First-principles data

Crystal	Symmetry	System	measured	Method	Remark	Result
calcite (CaCO3)	-	external pressure of 4 GPa	CaCO3 (calcite, R-3c): highest zone-centre phonon 1440 cm⁻¹ (powder, film, micro-Raman)	PBEsol	without LO-TO splitting	highest phonon wavenumber at q = 0 (without LO–TO splitting) 1456 1/cm
Sr3CuAg2As3	R32, no. 155	external pressure of 4 GPa	-	r2SCAN+D4	-	cell volume per atom 23 Å³ per atom
Hf3Co4Zn	R-3m	-	-	PBEsol	-	theoretical VBM–CBM gap 0.0 eV
Sc2C	R-3m, no. 166	-	-	HSE06	doubtful: it includes the strain energy of another functional's geometry	formation energy -0.6 eV atom⁻¹